PbTe (P63/mmc), -2% uniaxial strain along [0001] by HSE06 -> cell volume per atom 35.0 Å3/atom [observed: unstrained PbTe (Fm-3m): volume 33.73 Å³/atom (diffraction)]
ordered GaAs0.5P0.5 (Pmc2_1, No. 26) by HSE06 -> cell volume per atom 21.6 Å3/atom
MnFeCo2Ni6 (P21/m) by GGA-PBEsol -> cell volume per atom 10.7 Å3/atom
YTaO4 (Cmc21) by r²SCAN -> cell volume per atom 13.2 Å3/atom [observed: YTaO4 (P2/c): volume 12.25 Å³/atom (diffraction)]
Hf6N6TeS2 (P-31m) by PET-MAD-S 1.6 (machine-learned potential) -> cell volume per atom 15.0 Å3/atom
Pd7Pb (Fm-3m) by CHGNet 0.3.0 (machine-learned potential) -> cell volume per atom 16.3 Å3/atom
Hg2MgTe6Zn3 (Pmm2, No. 25), at 1 GPa by HSE06 -> cell volume per atom 31.1 Å3/atom
Ag14CoNi (Cmmm, No. 65) by GGA-PBEsol -> cell volume per atom 15.9 Å3/atom
Ca3HfTiO7 (I4mm) by GGA-PBEsol -> cell volume per atom 12.9 Å3/atom
GaH6Ru (R-3, No. 148) by SevenNet-l3i5 (machine-learned potential) -> cell volume per atom 9.4 Å3/atom
MgN4WZn2 (I-42m, No. 121) by r²SCAN -> cell volume per atom 12.4 Å3/atom
AsO16P2SbSc4 (Immm, No. 71), -1.2% uniaxial strain along [010] by SevenNet-l3i5 (machine-learned potential) -> cell volume per atom 10.5 Å3/atom
IrLa2O5 (I4/m, No. 87), at 5 GPa by r²SCAN -> cell volume per atom 14.3 Å3/atom
CdHgSi2P4 (I-4) by PET-OMat-S (machine-learned potential) -> cell volume per atom 21.7 Å3/atom
CrNb6 (C2/m, No. 12) by r²SCAN -> cell volume per atom 17.0 Å3/atom
C3H6N6O5 (P2_1/c, No. 14), at 1.5 GPa by rVV10 -> cell volume per atom 9.0 Å3/atom [observed: C3H6N6O5 (P21/c) at ambient pressure: volume 9.64 Å³/atom (173 K, diffraction)]
caesium iodate (CsIO3) (R3m, No. 160), -2.4% biaxial strain in the (0001) plane by PET-OMat-S (machine-learned potential) -> cell volume per atom 21.2 Å3/atom [observed: unstrained CsIO3 (R3m): volume 20.37 Å³/atom (296 K, diffraction)]
AsCHf2 (P6_3/mmc, No. 194) by TPSS -> cell volume per atom 15.8 Å3/atom
Hf3S2SeTaTe5 (Pm, No. 6), -1.5% biaxial strain in the (010) plane by rVV10 -> cell volume per atom 27.2 Å3/atom
CuIr2Zr3 (Cmmm, No. 65) by PET-OMAD-S (machine-learned potential) -> cell volume per atom 17.2 Å3/atom
Ga4ScV2 (I4/mmm, No. 139), at 8 GPa by PET-OMat-S (machine-learned potential) -> cell volume per atom 14.8 Å3/atom
MnFe4Al3 (P4/mmm), -1% uniaxial strain along [001] by r²SCAN (remark: doubtful: it relaxed to a cell whose proportions differ from the given one's by over 8%) -> cell volume per atom 12.7 Å3/atom
vanadium aluminium carbide MAX phase, +1.5% biaxial strain in the (10-10) plane by GGA-PBEsol -> cell volume per atom 12.0 Å3/atom
In4NSb3 (I222) by PET-OMat-S (machine-learned potential) -> cell volume per atom 25.0 Å3/atom
Hf4Se8TaTe2 (P3m1, No. 156) by r²SCAN+rVV10 -> cell volume per atom 25.7 Å3/atom
As2CrCsS7 (C2, No. 5) by GGA-PBEsol (remark: not the ground state) -> cell volume per atom 26.8 Å3/atom
AcInOS2 (P4/nmm, No. 129) by HSE06 -> cell volume per atom 22.3 Å3/atom
Al2Fe9Ga (C2/m, No. 12), Immm order by MACE-MPA-0 (machine-learned potential) -> cell volume per atom 12.1 Å3/atom
gamma-InSe (R3m), +2% uniaxial strain along [1-100] by HSE06+D3 -> cell volume per atom 30.4 Å3/atom
Li2RhGa (F-43m), -2.4% biaxial strain in the (001) plane by MACE-MPA-0 (machine-learned potential) -> cell volume per atom 13.3 Å3/atom [observed: unstrained Li2RhGa (F-43m): volume 13.72 Å³/atom (diffraction)]
Ag2Pd5Te (I4mm, No. 107), -1.2% uniaxial strain along [001] by HISS -> cell volume per atom 16.6 Å3/atom
MgZn3S3Te (P3m1) by GGA-PBEsol -> cell volume per atom 22.2 Å3/atom